Simulation summary

When rock-salt LiCl (Fm-3m) is calculated with PBE, the electron effective mass m* is 0.47 m₀.

When GeSi₂O₆ (C222, No. 21) is calculated with PBE, the electron effective mass m* is 0.55 m₀.

When Ti2Si3C5 (R3m) (+3% biaxial strain in the (0001) plane) is calculated with LDA (remark: doubtful), the electron effective mass m* is 0.92 m₀.

We ran LDA on Cs₃ZnBr₅ (I4/mcm, No. 140) (-3% (001) biaxial strain) and found that its electron effective mass m* is 0.34 m₀.

When MgNi₂O₃ (P-3m1, No. 164) is calculated with r2SCAN (remark: doubtful), the electron effective mass m* is 1.42 m₀.

When GeC3O8 (C2) (+4.5% biaxial strain in the (001) plane, other dimensions held) is calculated with r2SCAN, the electron effective mass m* is 0.89 m₀.

We ran r2SCAN on Ba₃ZrTi₂O₉ (P4/mmm, No. 123) and found that its electron effective mass m* is 0.70 m₀.

When InAlO₃ (R32, No. 155) (-0.5% (0001) biaxial strain) is calculated with r2SCAN, the electron effective mass m* is 0.29 m₀.

We ran PBEsol on Li4Zn2SiGeO8 (Pm) and found that its electron effective mass m* is 0.42 m₀.

When NaInGeS₄ (P6₃, No. 173) (P = 8 GPa) is calculated with GLLB-SC, the electron effective mass m* is 0.20 m₀.

When Bi₂RuTiO₆ (R3, No. 146) is calculated with PBEsol, the electron effective mass m* is 0.27 m₀.

We ran PBEsol on AuBiP₂O₇ (C2, No. 5) (remark: doubtful) and found that its electron effective mass m* is 1.54 m₀.

We ran PBEsol on B₂TaNbO₈ (I-4m2, No. 119) (remark: doubtful: the result may have an error that comes from the set-up or the analysis) and found that its electron effective mass m* is 3.23 m₀.

When BaSrF₄ (R-3m, No. 166) is calculated with optB88-vdW, the electron effective mass m* is 0.48 m₀.

When SrPbHfTiO₆ (Pmm2, No. 25) (-2.4% strain applied along the [100] axis) is calculated with PBE (remark: doubtful), the electron effective mass m* is 0.86 m₀.

When BaZnF₂Cl₂ (R-3m, No. 166) is calculated with PBEsol, the electron effective mass m* is 0.67 m₀.

We ran PBEsol on InGa₅P₆ (Cm, No. 8) and found that its electron effective mass m* is 0.12 m₀.

When defect chalcopyrite cadmium gallium selenide (-0.75% (110) biaxial strain) is calculated with r2SCAN, the electron effective mass m* is 0.17 m₀. Experimentally, unstrained CdGa2Se4 (I-4) has an electron mass of 0.14 m_e (single crystal, 13 K, analysis of measured exciton spectra).

We ran PBE on Al₅P₄As (I-4, No. 82) (remark: doubtful) and found that its electron effective mass m* is 0.32 m₀.

We ran PBEsol on ZrSi₃O₈ (Fmm2, No. 42) (+1.5% (100) biaxial strain) and found that its electron effective mass m* is 0.81 m₀.

We ran PBEsol on InNbC₂ (P6₃mc, No. 186) (-1.5% (0001) biaxial strain) and found that its electron effective mass m* is 0.43 m₀.

When MgZnO₂ (Cm, No. 8) (under biaxial strain of +2% in the (100) plane, other dimensions fixed) is calculated with r2SCAN, the electron effective mass m* is 0.29 m₀.

When Sc₃InO₆ (R3, No. 146) is calculated with PBE, the electron effective mass m* is 0.59 m₀.

When SnSiO₄ (Fmmm, No. 69) is calculated with PBEsol, the electron effective mass m* is 0.52 m₀.

When a sheet of Sn5S9Se is calculated with PBE (remark: doubtful), the electron effective mass m* is 0.37 m₀.

We ran LDA on GeBi₃SbTe₇ (P3m1, No. 156) (-1.2% (0001) biaxial strain) and found that its electron effective mass m* is 0.12 m₀.

When Na₂TaNbO₆ (R-3, No. 148) (-3% strain applied along the [0001] axis) is calculated with PBE, the electron effective mass m* is 0.51 m₀.

When Cd₃Mg₂Se₄Te (Cm, No. 8) is calculated with PBE, the electron effective mass m* is 0.12 m₀.

We ran GLLB-SC on GeSi₃O₈ (C2, No. 5) (under biaxial strain of +1% in the (001) plane, other dimensions fixed) and found that its electron effective mass m* is 0.73 m₀.

We ran LDA on HfTi₃O₈ (C222, No. 21) (+2.25% [100] uniaxial strain, lateral dimensions fixed) and found that its electron effective mass m* is 0.61 m₀.

We ran PBE on YInGa2O6 (P-3m1) and found that its electron effective mass m* is 0.28 m₀.

When CaMgNH (I-4m2, No. 119) (lattice parameters set to CaMgNF values) is calculated with PBE, the electron effective mass m* is 0.42 m₀.